| Formula | Space group | System | Method | Volume [Å³ per atom] | observed |
|---|---|---|---|---|---|
| BiSbAs₂ | #160 | -1% uniaxial strain along [1-100] | optPBE-vdW | 29.9 | - |
| intermetallic Nb₃W₂Mo | #10 | +2.25% uniaxial strain along [001] | r2SCAN meta-GGA | 16.9 | - |
| hafnium titanium carbide (HfTi₂C₃) | #156 | - | rev-vdW-DF2 | 13.9 | - |
| AlB2-type zirconium boride | - | - | rev-vdW-DF2 | 10.2 | volume 10.18 Å³/atom (diffraction) |
| 10H-carborundum | #156 | +1% biaxial strain in the (10-10) plane | PET-OMat-S (machine-learned potential) | 10.7 | unstrained SiC (P3m1): volume 10.34 Å³/atom (diffraction) |
| 4H-germanium | - | -2.4% uniaxial strain along [11-20] | r2SCAN+D3(BJ) | 22.2 | unstrained Ge (Fd-3m): volume 22.64 Å³/atom (298 K, diffraction) |
| Rb3LuCl6 | R-3 | - | r2SCAN meta-GGA | 34.6 | - |
| Co₂CaSiP | #107 | - | r2SCAN meta-GGA | 14.2 | - |
| Cs2PoBrCl5 | I4mm | +2% biaxial strain in the (100) plane | r2SCAN meta-GGA | 35.5 | - |
| SiGe₄ | #160 | - | r2SCAN meta-GGA | 22.2 | - |
| Ge4SSeTe2 | R-3m | at 1.5 GPa | HSE06 hybrid DFT | 23.0 | - |
| cubic Laves phase Co₂Zr | - | -1.6% uniaxial strain along [001] | EAM (force field) | 13.8 | unstrained Co2Zr (Fd-3m): volume 13.89 Å³/atom (diffraction) |
| 2H-ScCuO2 | P63/mmc | at 5 GPa | PET-OMat-S+D3(BJ) (machine-learned potential) | 12.3 | ScCuO2 (P63/mmc) at ambient pressure: volume 12.77 Å³/atom (50 K, diffraction) |
| In₂NSb | #156 | - | GGA-PBEsol | 22.0 | - |
| NaS | C2/m | - | GGA-PBEsol | 20.9 | NaS (R-3m): volume 26.23 Å³/atom (diffraction) |
| VWS₂Se₂ | #156 | - | r2SCAN+D3(BJ) | 19.0 | - |
| CoPt3 | Pm-3m | -3% biaxial strain in the (001) plane | HSE06 hybrid DFT | 14.3 | unstrained CoPt3 (Pm-3m): volume 14.06 Å³/atom (diffraction) |
| mercury(II) telluride | #216 | - | PET-MAD-S 1.6 (machine-learned potential) | 35.6 | volume 33.85 Å³/atom (diffraction) |
| yttrium zirconium oxide (YZr₄O₉) | #1 | - | GGA-PBEsol | 12.0 | - |
| CrMo3Ru2 | R-3m | - | GGA-PBEsol | 14.4 | - |
| zirconium titanium carbide (ZrTiC₂) | #123 | - | MACE-MPA-0 (machine-learned potential) | 11.9 | - |
| ThCs₂Cl₄IBr | #8 | - | r2SCAN meta-GGA | 38.3 | - |
| intermetallic TaMoAu₂ | #65 | - | DFT-LDA | 16.0 | - |
| In₄N₃P | #6 | - | r2SCAN meta-GGA | 17.8 | - |